Calculated properties

Crystal; Space group; System; Theory; Remark; Result; experiment
tetragonal AuFeY2; P4/mmm; -; DFT-PBEsol; -; "spin polarisation near the Fermi level -29.92 %; magnetocrystalline anisotropy per volume (positive for an easy axis) -1.990 MJ/m³; orbital moment of the most magnetic element 0.056 μB"; -
trigonal V2MnPbK2O8; P-3m1; -; DFT-r2SCAN; doubtful; hole mass (harmonic mean over directions) 6.160 m_e; -
Mn2C; Pnnm; -; PBEsol+SOC; -; net moment 1.00 μB per atom; -
triclinic C2H8Cl2N4S2Zn; P-1; -; rVV10; -; "shear modulus (Hill average) 6.15 GPa; Young's modulus (Hill average) 15.93 GPa; Poisson's ratio (Hill average) 0.296"; -
tetragonal XeF2; I4/mmm; at 8 GPa; r²SCAN+D3(BJ); -; computed band gap 2.39 eV; -
monoclinic ordered Bi2Te2Se0.5S0.5; P2/m; -0.75% uniaxial strain along [010]; GFN1-xTB (tight binding); doubtful: it relaxed to a cell whose proportions differ from the given one's by over 8%; "energy relative to the unstrained cell 0.166 meV/atom; uniaxial stress, positive in tension -0.247 GPa"; -
hexagonal ordered SrAgP0.5Sb0.5; P-6m2; at 1 GPa; DFT-PBEsol; -; density of states within about 0.2 eV of the Fermi level 0.067 states/eV per atom; -
fcc V; -; -; DFT-r2SCAN; -; volume 13.8 Å³ per atom; V (Im-3m): volume = 13.86 Å³/atom (diffraction)